A nanosheet of NbSnSSe3 was studied in GGA-PBE, where its mean nearest-neighbour (NN) spacing equals 2.556 Å, its thickness d from the bottommost to the topmost atom equals 3.203 Å, its lattice constant a equals 3.694 Å, its lattice parameter b equals 6.732 Å and its average of the 6 shortest interatomic distances from the Nb site equals 2.608 Å.
Measurements on NiFe (P4/mmm) find a volume of 11.49 Å³/atom (diffraction). L10 NiFe (P4/mmm) was studied in LDA, where its volume equals 10.5 Å³ per atom.
Within PET-OMat-S (machine-learned potential), HgMgSeTe (Pmm2, No. 25) is found to have a wavenumber of the lowest-lying optical phonon at the Brillouin zone centre (negative if imaginary) of 28.12 1/cm.
W3Mo5N8 (P-3m1, No. 164) was studied in PET-OMAD-S (machine-learned potential), where its wavenumber of the lowest-lying optical phonon at the Brillouin zone centre (negative if imaginary) equals -150.4 1/cm.
Within vdW-DF-C09, SnSiO4 (Pmn21) (+1% biaxial strain in the (001) plane) is found to have a calculated band gap Eg of 1.53 eV.
A nanosheet of plumbous iodide (PbI2) was studied in GGA-PBEsol, where its lattice constant a equals 4.535 Å, its mean nearest-neighbour (NN) spacing equals 3.213 Å and its thickness d from the bottommost to the topmost atom equals 3.726 Å.
Within revPBE, SiGe (I-4m2, No. 119) (constrained to the SiSn lattice) is found to have a D(E) averaged from about 0.2 eV below to about 0.2 eV above EF of 0.460 states/eV per atom.
Within PBE+D3(BJ), NbMoS3Se (P3m1, No. 156) is found to have a ΔEf of -0.99 eV atom⁻¹.
CdSnSb2 (P3m1, No. 156) (under uniaxial strain of +3% in the [0001] direction, other dimensions fixed) was studied in GGA-PBEsol, where its mean nearest-neighbour (NN) spacing equals 2.808 Å, its shortest Cd nearest-neighbour distance equals 2.744 Å and its distance from cadmium to the furthest atom in its first coordination sphere equals 2.950 Å.
Within GGA-PBEsol, CdZnSc4O8 (F-43m, No. 216) is found to have a stiffness matrix element C44 of 79.44 GPa, a Hill-averaged Poisson ratio of 0.320, an isotropic aggregate VP of 7.215 km s⁻¹, an isotropic aggregate VS of 3.716 km s⁻¹ and an elastic-constant Debye temperature TD of 535.5 K.
Within GGA-PBEsol, α-cristobalite silicon(IV) oxide is found to have an energy difference ΔE with respect to the P213 phase of -2.50 meV atom⁻¹.
Ta5Pt3Si8 (Pm, No. 6) (biaxially strained by +0.75% in the (001) plane) was studied in PET-OMAD-S (machine-learned potential), where its total energy per atom referenced to zero strain equals 0.994 meV atom⁻¹ and its half-trace of the in-plane stress tensor (compression negative) equals 1.460 GPa.
CSi2 (P-3m1, No. 164) was studied in GGA-PBE, where its density equals 2.840 g/cm3, its mean nearest-neighbour (NN) spacing equals 1.952 Å, its lattice constant a equals 3.209 Å, its lattice parameter c equals 8.938 Å and its average of the 4 shortest interatomic distances from the C site equals 1.879 Å.
Within revTPSS, Ba2ZrTiO6 (P4/mmm) (+1.5% uniaxial strain along [110]) is found to have a calculated minimum vertical band gap of 2.017 eV.
Within GGA-PBE, PtCo3GeSi3 (Pm) (+2.4% biaxial strain in the (001) plane, other dimensions held) is found to have a mean nearest-neighbour (NN) spacing of 2.344 Å, a shortest Ge nearest-neighbour distance of 2.388 Å and a distance from germanium to the furthest atom in its first coordination sphere of 2.870 Å.
Within PBEsol+U, Ba2TiSnO6 (Amm2, No. 38) (ε_[001] = +0.8%, uniaxial) is found to have a total energy per atom referenced to zero strain of 0.560 meV atom⁻¹ and a uniaxial stress (tension positive) of 1.587 GPa.
Li2MgSiGe2 (R3m, No. 160) was studied in PET-OMat-S (machine-learned potential), where its ΔEf equals -0.15 eV atom⁻¹.
Sc2InGaO6 (R3, No. 146) (biaxially strained by +1% in the (0001) plane) was studied in HSE, where its calculated minimum vertical band gap equals 4.556 eV.
Within PBE+U, Gd3Au6Al2 (Im-3m, No. 229) is found to have a volume of 22.1 Å³ per atom.
Within PBE+D3, Ca2OF2 (Cmmm) (at 4.5 GPa) is found to have an electron effective mass m* of 0.65 m_e.
Within r²SCAN, MoP (P-6m2) (+1.6% uniaxial strain along [0001], other dimensions held) is found to have a D(E) averaged from about 0.2 eV below to about 0.2 eV above EF of 0.376 states/eV per atom, a mean Fermi velocity ⟨vF⟩ of 6.344 10⁵ m/s, a total energy per atom referenced to zero strain of 5.636 meV atom⁻¹ and a uniaxial stress (tension positive) of 7.691 GPa.
Within r²SCAN, Mg3Zn3SSe5 (Cm, No. 8) (biaxially strained by +2.25% in the (001) plane, cell otherwise fixed) is found to have a hole effective mass (harmonic mean over directions) of 0.450 m_e, a total energy per atom referenced to zero strain of 9.704 meV atom⁻¹ and a half-trace of the in-plane stress tensor (compression negative) of 2.821 GPa.
Within r²SCAN, Mn3P2O8 (P21/c) is found to have a largest on-site spin moment of 4.590 Bohr magnetons.
Within rev-vdW-DF2, SnGeO2 (Pmc21) is found to have an electron effective mass m* of 0.40 m_e.
Al2B3N2P3 (Cm, No. 8) (ε_[010] = +3%, uniaxial) was studied in vdW-DF-cx, where its D(E) averaged from about 0.2 eV below to about 0.2 eV above EF equals 0.115 states/eV per atom.
Zn3CdS2SeTe (Cm) (+1% biaxial strain in the (001) plane) was studied in GGA-PBEsol, where its total energy per atom referenced to zero strain equals 1.333 meV atom⁻¹ and its half-trace of the in-plane stress tensor (compression negative) equals 1.020 GPa.
Experimentally, AlN (Fm-3m) has a = 4.045 Å (powder). Experimentally, AlN (P63mc) has a density of 3.2 g/cm³ (theoretical density). AlN (Fm-3m) was studied in GGA-PBEsol, where its density equals 4.114 g/cm3, its mean nearest-neighbour (NN) spacing equals 2.022 Å, its lattice constant a equals 4.045 Å and its average of the 6 shortest interatomic distances from the Al site equals 2.022 Å.
Within GGA-PBE, Zr2CO (R-3m, No. 166) is found to have a calculated band gap Eg of 0.00 eV.
Heusler VMn2Al (Fm-3m) was studied in GGA-PBEsol (remark: doubtful), where its elastic-constant Debye temperature TD equals 594.3 K.
Ga3Al4NAs6 (R3m) was studied in PET-OMAD-S+D3(BJ) (machine-learned potential), where its GH equals 23.69 GPa, its VRH-averaged elastic modulus E equals 64.55 GPa, its stiffness matrix element C11 equals 104.9 GPa, its stiffness matrix element C12 equals 79.24 GPa, its stiffness matrix element C13 equals 43.98 GPa and its stiffness matrix element C33 equals 162.3 GPa.
LaYAl2O6 (I-42m, No. 121) was studied in SevenNet-l3i5 (machine-learned potential), where its volume equals 10.8 Å³ per atom.
Zn2NCl (P3m1, No. 156) (biaxially strained by +2% in the (0001) plane) was studied in PBE+D3(BJ), where its wavenumber of the lowest-lying optical phonon at the Brillouin zone centre (negative if imaginary) equals 70.01 1/cm.